Calculated properties

We ran r2SCAN+rVV10 on K2NiTe4 (I4/m) and found that its density ρ is 4.41 g cm⁻³, its energy above the convex hull of competing phases is 94 meV atom⁻¹ and its atomization energy per atom is 2.99 eV per atom.
When PbBiO2I (No. 63) is calculated with HSE06, the calculated energy band gap is 2.84 eV. In experiments on PbBiO2I (alloy, I4/mmm), the band gap is 2.34 eV (optical absorption).